Simulation summary

Sc2S3 (space group C2/m)
functional: GGA-PBEsol
remark: doubtful
orientationally averaged electronic relative permittivity ε$_{r}$,∞: 8.490
directionally averaged long-wavelength refractive index: 2.914

Cd2Zn3S4Se (space group I-4m2)
functional: GGA-PBEsol
remark: without LO-TO splitting
highest-frequency Γ mode without LO–TO splitting: 313 cm⁻¹

TiAs (space group P-6m2), -3% biaxial strain in the (0001) plane, other dimensions held
functional: LDA+SOC
magnetization M: 0.20 μB per atom

Hf4PbSiAs6 (space group I-42m)
functional: PET-OMat-S (machine-learned potential)
V/N: 19.8 Å³ per atom

Ga2PSb (space group Cm)
functional: HSE06
ΔE$_{f}$: -0.31 eV atom⁻¹

CoPS (cobalt phosphosulfide) (space group Pmn2$_{1}$)
functional: r²SCAN
frequency of the lowest Γ-point optical mode (negative values denote imaginary frequencies): 204.6 cm⁻¹

HfTiSi$_{2}$C$_{4}$ (space group P3m1)
functional: AM05
ΔE$_{f}$: -0.02 eV atom⁻¹

GaNbO$_{4}$ (gallium niobate) (space group Pnc2)
functional: r²SCAN
V/N: 10.6 Å³ per atom
observed: GaNbO4 (C2): volume 12.59 Å³/atom (diffraction)

LaGaSe$_{2}$ (space group P2$_{1}$), under 4 GPa
functional: r²SCAN
frequency of the lowest Γ-point optical mode (negative values denote imaginary frequencies): 56.14 cm⁻¹

Ga3N2As (space group I-4m2)
functional: GGA-PBEsol
remark: doubtful
room-temperature resistivity: 102.4 μΩ·cm

Ta$_{2}$NbWO$_{6}$ (space group R3)
functional: PBEsol+DMFT
maximum long-time d-shell magnetic moment in the paramagnetic phase: 0.311 μ_B
largest instantaneous d-shell moment m$_{inst}$: 1.588 μ_B
quasiparticle mass enhancement 1/Z: 1.107

InAlN$_{2}$ (space group P$\bar{4}$m2), under 3 GPa
functional: GGA-PBEsol
frequency of the lowest Γ-point optical mode (negative values denote imaginary frequencies): 201.7 cm⁻¹

In2Al2NP3 (space group Amm2)
functional: r²SCAN
V/N: 20.0 Å³ per atom

PtCu$_{2}$Al$_{3}$ (space group Cmmm)
functional: r²SCAN
unit-cell parameter a: 4.029 angstrom
b-axis length: 12.02 angstrom
c-axis length: 3.335 angstrom
density: 8.287 g/cm³
mean distance to the closest neighbouring atom: 2.579 angstrom

TiIr$_{2}$Al (space group I4/mmm)
functional: r2SCAN+SOC
DOS within ~0.2 eV of E$_{F}$: 0.236 states/eV per atom
average Fermi velocity: 7.123 10⁵ m/s

LuAgZn$_{2}$ (space group Fm$\bar{3}$m)
functional: GGA-PBEsol
DOS within ~0.2 eV of E$_{F}$: 0.344 states/eV per atom
average Fermi velocity: 7.052 10⁵ m/s
VRH shear modulus G: 31.53 GPa
E$_{VRH}$: 84.99 GPa
orientationally averaged unscreened plasma frequency: 5.279 eV
direction-averaged ρλ: 13.36 10⁻¹⁶ Ω m²